Calculated properties

Experimentally, LiO (P63/mmc) has an optical gap of 3.0 eV (powder, 295 K, UV/Vis diffuse reflectance). Within LDA, LiO (P-6m2) is found to have a theoretical smallest direct gap of 2.390 eV.
In the lab, Mg0.5Zn0.5O (alloy, P63mc) shows a band gap of 4.5 eV (film). tetragonal ordered Mg0.5Zn0.5O (P4/mmm) (under 10 GPa pressure) was studied in HSE06, where its theoretical smallest direct gap equals 5.041 eV.
Within HSE06, tetragonal ordered Mg0.4Hg0.2Cd0.4S (I-4m2) (under 1.5 GPa pressure) is found to have a theoretical smallest direct gap of 2.187 eV.
CaCd5P4 (P-3m1) (on the lattice of CaMg5P4) was studied in HSE06, where its theoretical smallest direct gap equals 1.283 eV.
monoclinic Cs2BaCd2Se4 (C2/m) was studied in PBEsol, where its theoretical smallest direct gap equals 1.467 eV.
rhombohedral Sc2InYN4 (R-3m) was studied in HSE06, where its theoretical smallest direct gap equals 2.672 eV.
Within HSE06, tetragonal HfTiN2O (I4mm) is found to have a theoretical smallest direct gap of 2.536 eV.
Within LC-ωPBE, rhombohedral ScTl2InCl6 (R3) (uniaxial strain ε = +3% along [1-100]) is found to have a theoretical smallest direct gap of 8.544 eV.
Cs2AgRhCl6 (P-3m1) (-1% biaxial strain in the (10-10) plane) was studied in HSE06, where its theoretical smallest direct gap equals 2.542 eV.
Within HSE12s+SOC, Ga2PBi (I-42d) is found to have a theoretical smallest direct gap of 0.236 eV.
Within PBEsol+D3(BJ), NaICl2 (P63/mmc) is found to have a theoretical smallest direct gap of 1.043 eV.
Within HISS, tetragonal ordered AgCl0.75Br0.25 (I-42m) (uniaxial strain ε = +0.75% along [001]) is found to have a theoretical smallest direct gap of 3.229 eV.
Within HSE06, monoclinic YWN3 (Pm) (-1.2% isotropic strain within the (001) plane) is found to have a theoretical smallest direct gap of 1.372 eV.
As measured, ZnSe (P63mc) has a band gap of 2.83 eV (wurtzite, 300 K). wurtzite zinc(II) selenide (P63mc) was studied in HISS, where its theoretical smallest direct gap equals 2.904 eV.
rhombohedral AlB3As4 (R3m) (under 5 GPa pressure) was studied in MS-PBEl (remark: doubtful: the gap is so narrow that the bands may be crossed or inverted), where its theoretical smallest direct gap equals 1.271 eV.
orthorhombic HfPbO4 (Pmmm) (keeping the HfSnO4 lattice) was studied in r2SCAN0, where its theoretical smallest direct gap equals 3.568 eV.
Within HISS, rhombohedral MgBiO3 (R-3) ((10-10) plane strained biaxially by +2%, remaining dimensions unchanged) is found to have a theoretical smallest direct gap of 2.916 eV, an energy relative to the unstrained cell of 11.15 meV/atom and a mean in-plane stress, positive in tension of 6.475 GPa.
Within PBEsol+D3(BJ), tetragonal BaMgO2 (P4/nmm) (under 16 GPa pressure) is found to have a theoretical smallest direct gap of 2.939 eV.
orthorhombic potassium niobium oxide (Amm2) (-0.8% isotropic strain within the (010) plane) was studied in HSE06, where its theoretical smallest direct gap equals 4.415 eV.
Within r2SCAN+D3(BJ), tetragonal BSi2As (I-42d) (+0.75% isotropic strain within the (001) plane) is found to have a theoretical smallest direct gap of 0.241 eV.
trigonal CaCd2Sb2 (P-3m1) was studied in SCAN, where its theoretical smallest direct gap equals 0.384 eV.
monoclinic Li2CdSnSeSTe2 (Cm) was studied in PBEsol, where its theoretical smallest direct gap equals 0.525 eV.
Within r2SCAN, tetragonal AuCd2AlSe4 (I-42m) is found to have a theoretical smallest direct gap of 0.683 eV.
Within SOGGA11-X, rhombohedral ordered Ba0.5Ca0.5S (R-3m) (keeping the SrCaS2 lattice) is found to have a theoretical smallest direct gap of 5.216 eV.
Within evGW0@r2SCAN, tetragonal NaInGeO4 (I-4) is found to have a theoretical smallest direct gap of 5.327 eV.
orthorhombic ordered Hf0.5Zr0.5O2 (Pmn21) was studied in HSE06, where its theoretical smallest direct gap equals 4.657 eV.
tetragonal KLi2SbS4 (I-42m) (under +3% shear between [110] and [001]) was studied in HSE06, where its theoretical smallest direct gap equals 3.286 eV.
trigonal CsTiO6Cl (P312) ((0001) plane strained biaxially by +2.4%, remaining dimensions unchanged) was studied in r2SCAN-L, where its theoretical smallest direct gap equals 1.155 eV.
In experiments on CaCl2 (Pnnm), the band gap is 10.5 eV (single crystal, XPS and quantum yield). Within M05, rhombohedral calcium chloride (R-3m) is found to have a theoretical smallest direct gap of 7.784 eV.
Within HSE06, rhombohedral ordered Ga0.5Al0.5P0.5As0.5 (R3m) (uniaxially strained by -3% along [0001], zero transverse strain) is found to have a theoretical smallest direct gap of 1.933 eV, an energy relative to the unstrained cell of 10.74 meV/atom and a uniaxial stress, positive in tension of -5.075 GPa.
rhombohedral Cs3TeO3F3 (R3) was studied in HSE06, where its theoretical smallest direct gap equals 4.781 eV.
monoclinic silver tetrachloroaurate (C2/c) (-2% isotropic strain within the (001) plane) was studied in TASK, where its theoretical smallest direct gap equals 0.809 eV.